We ran MACE-MPA-0 (machine-learned potential) on La2In3GaAl4 (Amm2) and found that its E_form is -0.33 eV atom⁻¹. We ran PBEsol on TaV2Si6 (C222) (lattice fixed to that of TaNb2Si6) and found that its dimensionless electron–phonon coupling λel-ph is 0.404 and its electronic mean free path at T = 300 K is 4.174 nm. We ran r2SCAN-L on MgTiIrZn (F-43m) and found that its V/N is 15.2 Å³ per atom. When Zr3CN (R-3) is calculated with SevenNet-l3i5 (machine-learned potential), the lowest Γ-point phonon frequency excluding acoustic modes (imaginary reported as negative) is 130.4 cm^-1. When KNaAu2Se2 (Amm2) is calculated with HSE06, the lowest Γ-point phonon frequency excluding acoustic modes (imaginary reported as negative) is 26.14 cm^-1. When Hf3Sn (Pm-3m) (lattice fixed to that of Ti3Sn) is calculated with PBEsol, the electronic density of states near the Fermi level (within about 0.2 eV) is 0.952 states/eV per atom and the avg. Fermi velocity vF is 3.962 10⁵ m/s. We ran LDA on MgPdInSn (P3m1) and found that its theoretical electronic band gap is 0.00 eV. We ran r2SCAN on Na2Pt2P2S7O (Cm) and found that its E_form is -0.80 eV atom⁻¹. We ran r2SCAN on Al3PAs2 (Imm2) and found that its aggregate compressional wave velocity VP is 6.629 km s⁻¹, its transverse sound velocity vt of the polycrystalline aggregate is 3.800 km s⁻¹ and its Debye characteristic temperature from elastic data is 448.3 K. We ran AM05 on BaIr2As2 (I4/mmm) and found that its electronic density of states near the Fermi level (within about 0.2 eV) is 0.548 states/eV per atom. When NaLi2Ta3O6 (Cm) is calculated with r2SCAN (remark: without LO-TO splitting), the top zone-centre optical mode is 644 cm^-1. Experimentally, unstrained SnS2 (CdI2 type (C6), P-3m1) has a smallest direct gap of 2.88 eV (direct transition, optical absorption). When SnS2 (R-3m) (+1.5% uniaxial strain along [1-100]) is calculated with HSE06+D3(BJ), the theoretical Eg^dir is 2.508 eV, the strain energy Es is 1.953 meV per atom and the stress along the uniaxial loading direction (positive for tension) is 1.911 GPa. When InLaCuGa2 (I-4m2) is calculated with r2SCAN, the intrinsic resistivity at 300 K is 20.8 μΩ-cm. When BaIn2Ga2 (I4/mmm) is calculated with PET-OMat-S (machine-learned potential), the polycrystalline shear modulus in the Voigt-Reuss-Hill approximation is 20.64 GPa, the Young's modulus (Voigt–Reuss–Hill average) is 52.77 GPa, the single-crystal elastic constant C11 is 59.42 GPa, the single-crystal elastic constant C12 is 28.95 GPa, the single-crystal elastic constant C13 is 28.98 GPa and the single-crystal elastic constant C33 is 64.53 GPa. When ZrPtSSe3 (Pm) is calculated with HSE06+D3(BJ), the E_form is -0.98 eV atom⁻¹. When HgZnS2 (Pna21) (-1% biaxial strain in the (001) plane) is calculated with HSE06, the theoretical Eg^dir is 1.707 eV, the strain energy Es is 1.765 meV per atom and the half-trace of the in-plane stress tensor (compression negative) is -1.252 GPa. When CaPb3Te2Br4 (Pm) is calculated with r2SCAN (remark: doubtful: it includes the strain energy of another functional's geometry), the E_form is -1.23 eV atom⁻¹. In experiments on unstrained AlN (P63mc), the volume is 10.43 Å³/atom (diffraction). We ran r2SCAN on AlN (F-43m) (-1.5% biaxial strain in the (001) plane) and found that its V/N is 10.3 Å³ per atom. When Ni2PdSi2 (P4/mbm) is calculated with HSE06, the E_form is -0.63 eV atom⁻¹. We ran MACE-MPA-0 (machine-learned potential) on Hg5S4Te (P3m1) and found that its single-crystal elastic constant C44 is 11.43 GPa, its Poisson's ratio from the Hill-averaged bulk and shear moduli is 0.360, its aggregate compressional wave velocity VP is 2.893 km s⁻¹, its transverse sound velocity vt of the polycrystalline aggregate is 1.354 km s⁻¹ and its Debye characteristic temperature from elastic data is 147.6 K. When HfTiSi2O8 (C222) (-2.25% uniaxial strain along [010]) is calculated with r2SCAN, the strain energy Es is 3.809 meV per atom and the stress along the uniaxial loading direction (positive for tension) is -5.068 GPa. We ran PET-OMAD-S (machine-learned potential) on Ge3Si5 (R3m) (-1.6% [0001] uniaxial strain) and found that its lowest Γ-point phonon frequency excluding acoustic modes (imaginary reported as negative) is 55.21 cm^-1. We ran PBEsol on BeSnP2 (I-42d) and found that its B0 is 78 GPa. When Hf5ZrGa2N2 (Amm2) (lattice fixed to that of ZrV5Ga2N2) is calculated with r2SCAN (remark: without LO-TO splitting), the top zone-centre optical mode is 766 cm^-1. As measured, PtS2 (P-3m1) has a highest zone-centre phonon of 343 cm⁻¹ (film, Raman). We ran vdW-DF3-opt2 on 1T-platinum(IV) sulfide (applied [1-100]–[0001] shear of +1.12%) (remark: doubtful: it relaxed to a cell whose proportions differ from the given one's by over 8%; without LO-TO splitting) and found that its top zone-centre optical mode is 328 cm^-1. We ran MACE-MPA-0 (machine-learned potential) on In4AuSb4As (Imm2) and found that its B0 is 44 GPa. We ran PET-OMat-S (machine-learned potential) on BaScAu2 (P4/mmm) and found that its B0 is 58 GPa. When In3Ga2Sb5 (I-4m2) is calculated with PET-OMAD-S (machine-learned potential), the lowest Γ-point phonon frequency excluding acoustic modes (imaginary reported as negative) is 37.40 cm^-1, the average lattice thermal conductivity at 300 K is 8.348 W/(m·K), the lattice thermal conductivity perpendicular to the c axis at 300 K is 9.365 W/(m·K) and the directionally averaged lattice thermal conductivity at 300 K without isotope scattering is 8.400 W/(m·K). When Mg2Zn2SeTe3 (P-4m2) (applied [100]–[001] shear of +2.25%) is calculated with LDA, the theoretical electronic band gap is 1.78 eV. We ran SevenNet-0 (machine-learned potential) on LiLuSiCO6 (R3) and found that its highest phonon frequency at q = 0 for the cell used in the calculation is 1335 cm^-1. When AlB2As3 (I-4m2) (at a pressure of 7.5 GPa) is calculated with r2SCAN+D3(BJ), the theoretical Eg^dir is 0.868 eV. We ran r2SCAN on Be2Zn2TeSe3 (Pm) (-2% biaxial strain in the (100) plane) and found that its V/N is 20.6 Å³ per atom.